cubic iridium gallium germanide IrGaGe (F4̄3m, No. 216) by r2SCAN → theoretical density 10.83 g/cm³, atomization energy per atom 4.91 eV/atom, density of states at the Fermi level 0.554 per eV per atom
triclinic rubidium gallium selenide Rb₂Ga₁₂Se₁₃ (P1, No. 1) by r²SCAN+rVV10 → formation energy -0.76 eV/atom
trigonal lithium lead lanthanum chloride LiPbLaCl₆ (P3, No. 143) by r²SCAN+rVV10 → frequency of the softest optical mode at the Brillouin-zone center 42 cm-1, wavenumber of the highest vibrational mode at the Brillouin zone center with TO–LO splitting 271 cm-1, mean infrared-active phonon frequency 78 cm-1
tetragonal ClFK (I4/mmm, No. 139) by HSE06 → theoretical smallest valence-to-conduction band separation at the same k-point 4.48 eV
orthorhombic Ge₂N₂O (Cmc2₁, No. 36), gap: HSE06, wavelength: 589, thickness: 500 by r²SCAN+rVV10 with independent particles and HSE06's gap, at 589 nm → n at 589 nm (for ħω < direct Eg) 1.94, birefringence at 589 nm (if below the direct band gap) 0.095
tetragonal lithium gold vanadium sulfide Li₂AuVS₄ (P4̄2m, No. 111), temperature: 300 by PBEsol → maximum directional κ_lat at T = 300 K from the phonon BTE with PBEsol force constants 4.05 W/(m·K), smallest eigenvalue of the κ_lat tensor at T = 300 K (PBEsol) 1.40 W/(m·K), lattice thermal conductivity anisotropy ratio (max/min) at 300 K in PBEsol 2.9, κl,avg (300 K, isotopically pure, BTE, PBEsol) 2.29 W/(m·K), mean frequency-normalised phonon broadening at 300 K from Boltzmann transport with the PBEsol functional 5.7 %, PBEsol BTE phonon MFP at 50% thermal conductivity accumulation at 300 K 39.4 nm
orthorhombic Ag₂GeS₃ (Cmc2₁, No. 36) by r²SCAN+rVV10 → theoretical band gap 0.92 eV; vs experimental value: band gap 2.04 eV (powder, UV-vis diffuse reflectance)
cubic Rh-Cu-Zn compound RhCuZn₂ (Fm3̄m, No. 225) by r2SCAN → volume per atom 12.9 Å^3/atom
hexagonal sodium copper zinc telluride NaCuZn₃Te₄ (P6₃mc, No. 186) by HSE06+D3 → volume per atom 25.1 Å^3/atom
orthorhombic lithium yttrium fluoride Li₃YF₆ (Pmn2₁, No. 31) by r²SCAN, at 0 K, by one route → spontaneous polarization 53.0 μC/cm2
monoclinic cadmium selenocyanate (P2₁/c, No. 14) by an optimally tuned hybrid (PBE-based) → tuned percentage of short-range HF exchange 43.0 %, spread of the Wannier function used for tuning 3.47 Å²
AgBi2S3Cl (P21/m) by r²SCAN+rVV10 → net magnetization 0.00 Bohr magnetons per atom
orthorhombic antimony(III) oxychloride (Pnma, No. 62) by HSE06 → theoretical band gap 3.33 eV
molybdomenite (lead selenite) by r²SCAN+rVV10 → ω_max(Γ) without LO-TO splitting 793 cm-1, position of the strongest Raman peak between 700 and 1400 cm⁻¹ 793 cm-1, scattering efficiency S of the strongest band at Raman shifts from 700 to 1400 cm⁻¹ 503.7 10⁻⁹ per cm and steradian, Raman efficiency summed over all non-longitudinal modes between 700 and 1400 cm⁻¹ 586.8 10⁻⁹ per cm and steradian, integrated intensity of the strongest Raman peak between 700 and 1400 cm⁻¹ relative to the whole spectrum 35 %
orthorhombic BH₂N (Amm2, No. 38) by HSE06+D3 → net magnetization 0.00 Bohr magnetons per atom
BaZrSe3 (Cmc21) by HSE06 → theoretical smallest valence-to-conduction band separation at the same k-point 0.12 eV
orthorhombic lithium peroxide (Immm, No. 71) by r2SCAN → formation energy -1.49 eV/atom; vs experimental value: Li2O2 (hexagonal, P63/mmc): formation enthalpy -633.9 kJ/mol, or -1.642 eV/atom (298 K)
monoclinic BLiO₄Zn₂ (Pc, No. 7) by r2SCAN → maximum eigenvalue of the hole effective-mass tensor 9.40 m_e, splitting between the top two valence bands at the VBM 0.29 eV, minimum interband spacing to the next-higher band over near-edge electron states 3.32 eV, minimum splitting between the top two valence bands near the VBM 0.22 eV, energy separation between the CBM and the opposite-spin conduction band edge 0.00 eV, depth of the highest opposite-spin valence state below the valence band maximum 0.00 eV
monoclinic Hg₃S₃SeTl₂ (Cc, No. 9) by r²SCAN+rVV10 → net magnetization 0.00 Bohr magnetons per atom
Si2N2Te (Cmc21) by r2SCAN → theoretical density 4.32 g/cm³, atomization energy per atom 4.97 eV/atom
trigonal barium gallium tin hydride BaGaSnH (P3̄m1, No. 164) by an independent-particle absorption spectrum (r²SCAN, shifted to G0W0's gap) → polarization anisotropy of the absorption onset 0.02 eV, photovoltaic efficiency limit for an absorber thickness of 500 nm 16.7 %, α at λ = 1064 nm 8.74 per μm, 1064 nm birefringence 0.886, 1064 nm refractive index 4.35, theoretical optical absorption edge minus bandgap 0.13 eV
monoclinic lithium magnesium technetium nitride LiMg₂TcN₄ (Pc, No. 7) by r²SCAN with independent particles and HSE06's gap, at long wavelengths → long-wavelength birefringence in the independent-particle approximation 0.040, long-wavelength refractive index (IPA) 2.42
Li3AuO (Pm-3m) by r2SCAN → net magnetization 0.00 Bohr magnetons per atom
rock-salt lanthanum monoselenide (Fm3̄m, No. 225) by r2SCAN → formation energy -2.26 eV/atom; vs experimental value: formation enthalpy -405 kJ/mol (cubic, 298 K)